Calculated properties

1. B1 F4 K1 in Ama2: DFT (PBE) magnetic moment 0.00 μB/atom
2. C6H8S3 in C2: r2SCAN+D4 magnetic moment 0.00 μB/atom
3. Zr2VRe3 in P63/mmc: r2SCAN meta-GGA magnetic moment 0.00 μB/atom
4. CsCaI2Cl in P4/mmm: r2SCAN+rVV10 magnetic moment 0.00 μB/atom
5. Mn2 Ni1 Sn1 in F-43m: r2SCAN+rVV10 magnetic moment 0.08 μB/atom [observed: Mn2 Ni1 Sn1 (alloy, Fm-3m): saturation moment per atom 0.7 μB (3 K, SQUID M(H) extrapolated from 7 T to zero field)]
6. Hg1 Sm1 in Pm-3m: DFT (PBE) (remark: 4f moments left out) magnetic moment 0.19 μB/atom
7. Au1 O2 Rb1 in Cmcm: DFT (PBE) magnetic moment 0.00 μB/atom
8. Ca1 H2 O2 in Pmmn: DFT (PBE) magnetic moment 0.00 μB/atom
9. Ag1 Cs2 I6 Sc1 in Fm-3m: r2SCAN meta-GGA magnetic moment 0.00 μB/atom
10. In1 K1 O8 W2 in R-3: r2SCAN meta-GGA magnetic moment 0.00 μB/atom
11. Cd2 Pt1 Y1 in Pnma: r2SCAN meta-GGA magnetic moment 0.00 μB/atom
12. Mn1 O4 W1 in I41/a: r2SCAN+U magnetic moment 0.00 μB/atom
13. Fe3 N1 Ti3 in Fd-3m: DFT (PBEsol) (remark: the magnetic order is undecided) magnetic moment 0.16 μB/atom
14. Lu2CuMnO5 in Pmn21: r2SCAN meta-GGA magnetic moment 0.00 μB/atom
15. Bi6 Gd1 Te2 in P-3m1: r2SCAN meta-GGA magnetic moment 0.00 μB/atom
16. Ag1 Lu1 O2 in P63/mmc: r2SCANh magnetic moment 0.00 μB/atom